Q: What does SevenNet-l3i5 (machine-learned potential) give for SnNi2Au (Ama2, #40)?
A: The atomic volume is 15 Å3/atom.

Task: estimate the DFT-PBE result for HfPtSi (Pnma).
Answer: atomic volume 16 Å3/atom
Measurements on it find a volume of 15.91 Å³/atom (diffraction).

Q: What does rev-vdW-DF2 give for Sn4Si4C5Ge3 (P3m1, #156) (biaxial ε_∥ = -2.4%, (0001) plane)?
A: The atomic volume is 17 Å3/atom.

Q: What does PET-OMat-S (machine-learned potential) give for Mn2Ca3O7 (Cmc2_1, #36)?
A: The atomic volume is 12 Å3/atom.
Experimentally, Mn2Ca3O7 (Cmc21) has a volume of 11.10 Å³/atom (298 K, diffraction).

Task: estimate the SevenNet-l3i5 (machine-learned potential) result for PNbS4 (I-4, #82) (biaxial ε_∥ = -1%, (001) plane).
Answer: atomic volume 27 Å3/atom

Q: What does DFT-PBEsol give for ZnLaLiAs2 (Pmmm, #47) (under 5 GPa)?
A: The atomic volume is 18 Å3/atom.

Task: estimate the r2SCAN+rVV10 result for ordered GeS0.25Se0.75 (Cc, #9).
Answer: atomic volume 23 Å3/atom

Q: What does DFT-PBEsol give for GeAs2S2Te2 (Imm2, #44)?
A: The atomic volume is 24 Å3/atom.

Q: What does DFT-PBE give for Al2CuCo (Fm-3m, #225)?
A: The atomic volume is 12 Å3/atom.

Task: estimate the DFT (r2SCAN) result for MnSe2O6 (P2_1/c, #14) (+3% axial strain in the [001] direction).
Answer: atomic volume 14 Å3/atom

Task: estimate the PBE+D3(BJ) result for SiSSe (P3m1, #156).
Answer: atomic volume 19 Å3/atom

Q: What does rSCAN give for 3C-SiC (F-43m)?
A: The atomic volume is 10 Å3/atom.
When it is measured, the volume is 10.35 Å³/atom (diffraction).

Task: estimate the DFT-PBEsol result for pyrochlore Y2Hf2O7 (Fd-3m) (-3% biaxial strain in the (001) plane).
Answer: atomic volume 12 Å3/atom

Task: estimate the DFT-PBEsol result for LiNbO3 (C2/m).
Answer: atomic volume 12 Å3/atom
When LiNbO3 (R3c) is measured, the volume is 10.55 Å³/atom (diffraction).

Task: estimate the PET-OMat-S (machine-learned potential) result for Ag (I4/mmm, #139).
Answer: atomic volume 18 Å3/atom
In experiments on Ag (Fm-3m), the volume is 16.87 Å³/atom (diffraction).

Task: estimate the DFT-PBEsol result for Ti2NbMoO8 (C2/m, #12) (under 2 GPa).
Answer: atomic volume 11 Å3/atom

Task: estimate the PET-MAD-S 1.6+D3(BJ) (machine-learned potential) result for SiO2 (Ibam, #72) (under 8 GPa).
Answer: atomic volume 10 Å3/atom
In experiments on SiO2 (P3221) at ambient pressure, the volume is 12.55 Å³/atom (diffraction).

Q: What does DFT-PBEsol give for GeSi2 (P3m1, #156) (-1% axial strain in the [0001] direction)?
A: The atomic volume is 21 Å3/atom.

Task: estimate the PET-MAD-S 1.6 (machine-learned potential) result for ordered Cd0.5Zn0.5S (P3m1, #156) (biaxial ε_∥ = +2%, (0001) plane).
Answer: atomic volume 23 Å3/atom

Task: estimate the DFT-PBE result for zinc-blende AlP (F-43m, #216) (biaxial ε_∥ = -0.8%, (110) plane).
Answer: atomic volume 21 Å3/atom

Q: What does PET-OMat-S (machine-learned potential) give for RuTiP (P-62m, #189)?
A: The atomic volume is 14 Å3/atom.

Q: What does PET-MAD-S 1.6 (machine-learned potential) give for fcc In?
A: The atomic volume is 26 Å3/atom.
Experimentally, In (I4/mmm) has a volume of 26.02 Å³/atom (diffraction).

Q: What does r2SCAN+rVV10 give for ZnSnO2 (P4mm, #99) (under 6 GPa)?
A: The atomic volume is 14 Å3/atom.

Q: What does DFT-PBE give for β-Li3PO4 (Pmn2_1, #31) (biaxial ε_∥ = +1.5%, (100) plane)?
A: The atomic volume is 10 Å3/atom.
Experimentally, unstrained Li3PO4 (Pmn21) has a volume of 9.72 Å³/atom (diffraction).

Task: estimate the GFN1-xTB (tight binding) result for AlGa2P3 (Cm, #8).
Answer: atomic volume 22 Å3/atom

Task: estimate the PET-MAD-S 1.6 (machine-learned potential) result for Sn8CuAg (C222, #21).
Answer: atomic volume 25 Å3/atom

Task: estimate the optB88-vdW result for PtSnS4 (C2/m, #12) (biaxial ε_∥ = +1.5%, (001) plane).
Answer: atomic volume 22 Å3/atom

Q: What does DFT-PBEsol give for W3CsO9 (P6/mmm, #191) (-0.5% axial strain in the [0001] direction)?
A: The atomic volume is 14 Å3/atom.

Task: estimate the DFT-PBE result for PbSbCl (P3m1).
Answer: atomic volume 34 Å3/atom

Task: estimate the PBE+SOC result for TaSi2 (I4/mmm, #139).
Answer: atomic volume 15 Å3/atom
When TaSi2 (P6422) is measured, the volume is 14.47 Å³/atom (diffraction).

Task: estimate the PET-OMat-S (machine-learned potential) result for Zn2CdS3 (I-4m2, #119) (biaxial ε_∥ = +2%, (001) plane).
Answer: atomic volume 22 Å3/atom

Task: estimate the r2SCAN+D3(BJ) result for β-CuCl (-0.8% axial strain in the [1-100] direction).
Answer: atomic volume 19 Å3/atom
In experiments on unstrained CuCl (P63mc), the volume is 21.25 Å³/atom (diffraction).